Ca4LaO(BO3)3 (Cm) by r2SCAN+D3 → stiffness matrix element C33 162 GPa, stiffness matrix element C44 32.8 GPa, stiffness matrix element C66 50.3 GPa
Nb2CAs MAX phase by HSEsol → stiffness matrix element C33 415 GPa, stiffness matrix element C44 199 GPa, stiffness matrix element C66 135 GPa
BiCuOSe (P4/nmm) by HSE06+D3 → stiffness matrix element C33 118 GPa, stiffness matrix element C44 49.2 GPa, stiffness matrix element C66 58.7 GPa
orthorhombic YTiO3 by r2SCAN+U → stiffness matrix element C33 290 GPa, stiffness matrix element C44 70.7 GPa, stiffness matrix element C66 94.7 GPa
CaFeSi2O6 (C2/c) by BLYP → stiffness matrix element C33 220 GPa, stiffness matrix element C44 53.9 GPa, stiffness matrix element C66 47.5 GPa
RTP (RbTiO(PO4)) by HSE → stiffness matrix element C33 164 GPa, stiffness matrix element C44 56.9 GPa, stiffness matrix element C66 48.3 GPa
L12 CoPt3 by RPBE → stiffness matrix element C33 299 GPa, stiffness matrix element C44 103 GPa, stiffness matrix element C66 103 GPa [expt.: C44 102 GPa (L12 ordered (Cu3Au type), single crystal, 300 K, inelastic neutron scattering)]
CsCl-type FeAl by vdW-DF-cx → stiffness matrix element C33 275 GPa, stiffness matrix element C44 149 GPa, stiffness matrix element C66 149 GPa
Sr2Co2O5 (Ima2) by HSE → stiffness matrix element C33 194 GPa, stiffness matrix element C44 52.9 GPa, stiffness matrix element C66 62.2 GPa
CaCu5-type LaNi5 (P6/mmm) by HSEsol → stiffness matrix element C33 240 GPa, stiffness matrix element C44 59.2 GPa, stiffness matrix element C66 46.4 GPa [expt.: C33 230 GPa (hexagonal), C44 59.9 GPa (hexagonal)]
zincblende HgTe by r²SCAN → stiffness matrix element C33 50.2 GPa, stiffness matrix element C44 20.4 GPa, stiffness matrix element C66 20.4 GPa [expt.: C44 21.2 GPa (300 K)]
ZrSi2 (Cmcm) by GGA-PBEsol → stiffness matrix element C33 294 GPa, stiffness matrix element C44 115 GPa, stiffness matrix element C66 117 GPa
zinc-blende ZnSe (F-43m) by r2SCAN+rVV10 → stiffness matrix element C33 92.2 GPa, stiffness matrix element C44 41.5 GPa, stiffness matrix element C66 41.5 GPa [expt.: C44 44.1 GPa (cubic ZnS structure)]
In (I4/mmm) by vdW-DF3-opt2 → stiffness matrix element C33 44.2 GPa, stiffness matrix element C44 4.7 GPa, stiffness matrix element C66 5.0 GPa [expt.: C33 44.4 GPa (single crystal, 293 K), C44 6.55 GPa (single crystal, 293 K), C66 12.2 GPa (single crystal, 293 K)]
mullite-type BiMn2O5 by optB86b-vdW → stiffness matrix element C33 278 GPa, stiffness matrix element C44 81.0 GPa, stiffness matrix element C66 68.7 GPa
Ba2YCu4O8 (Cmmm) by BEEF-vdW → stiffness matrix element C33 160 GPa, stiffness matrix element C44 8.4 GPa, stiffness matrix element C66 47.9 GPa
hexagonal close-packed Tc by optB88-vdW → stiffness matrix element C33 543 GPa, stiffness matrix element C44 125 GPa, stiffness matrix element C66 129 GPa
PbCrO4 (P21/c) by r2SCAN+D3 (remark: D3 may have made this false) → stiffness matrix element C33 80.0 GPa, stiffness matrix element C44 27.4 GPa, stiffness matrix element C66 17.9 GPa
zinc-blende GaP (F-43m) by HSEsol → stiffness matrix element C33 148 GPa, stiffness matrix element C44 74.0 GPa, stiffness matrix element C66 74.0 GPa [expt.: C44 71.6 GPa (cubic, single crystal, 298 K)]
Be4B (P4/nmm) by rev-vdW-DF2 → stiffness matrix element C33 304 GPa, stiffness matrix element C44 173 GPa, stiffness matrix element C66 106 GPa
AuGa2 (Fm-3m) by HSE06+D3 → stiffness matrix element C33 123 GPa, stiffness matrix element C44 37.6 GPa, stiffness matrix element C66 37.6 GPa
rocksalt NbC by r²SCAN → stiffness matrix element C33 679 GPa, stiffness matrix element C44 182 GPa, stiffness matrix element C66 182 GPa [expt.: C44 150 GPa (rock salt, single crystal)]
η-TiNi3 by optB88-vdW → stiffness matrix element C33 359 GPa, stiffness matrix element C44 82.8 GPa, stiffness matrix element C66 100 GPa
gray As by revPBE+D3 → stiffness matrix element C33 74.6 GPa, stiffness matrix element C44 70.0 GPa, stiffness matrix element C66 63.2 GPa [expt.: C33 59.1 GPa (α-As), C44 22.57 GPa (295 K, quoted from Pace et al.), C66 50 GPa (single crystal, ultrasonic pulse echo)]
ZrB12 (Fm-3m) by revTPSS → stiffness matrix element C33 447 GPa, stiffness matrix element C44 263 GPa, stiffness matrix element C66 263 GPa [expt.: C44 265 GPa (low-temperature measurement)]
Tl3AsSe3 (R3m) by r2SCAN+rVV10 → stiffness matrix element C33 35.1 GPa, stiffness matrix element C44 8.4 GPa, stiffness matrix element C66 7.9 GPa [expt.: C33 37.2 GPa (acoustic velocity), C44 8.15 GPa (acoustic velocity)]
diamond-cubic Ge (Fd-3m) by rev-vdW-DF2 → stiffness matrix element C33 106 GPa, stiffness matrix element C44 56.9 GPa, stiffness matrix element C66 56.9 GPa [expt.: C44 66.8 GPa (diamond cubic, single crystal, 298 K, n-type, 45 ohm cm)]
calcite-type CoCO3 by RPBE → stiffness matrix element C33 127 GPa, stiffness matrix element C44 34.4 GPa, stiffness matrix element C66 49.5 GPa
BeTe (F-43m) by B3LYP → stiffness matrix element C33 98.8 GPa, stiffness matrix element C44 51.3 GPa, stiffness matrix element C66 51.3 GPa
rocksalt EuSe by BEEF-vdW → stiffness matrix element C33 98.2 GPa, stiffness matrix element C44 21.7 GPa, stiffness matrix element C66 21.7 GPa [expt.: C44 22.8 GPa (cubic, 77 K)]
AlSb by revPBE → stiffness matrix element C33 74.5 GPa, stiffness matrix element C44 36.3 GPa, stiffness matrix element C66 36.3 GPa [expt.: C44 41.6 GPa (cubic ZnS structure)]
Zr3Al (Pm-3m) by BLYP → stiffness matrix element C33 136 GPa, stiffness matrix element C44 61.7 GPa, stiffness matrix element C66 61.7 GPa